{"formula": "cadmoselite (CdSe)", "measured": "volume 28.05 Å³/atom (diffraction)", "xc": "WC", "V/N [Å³/atom]": 28.4}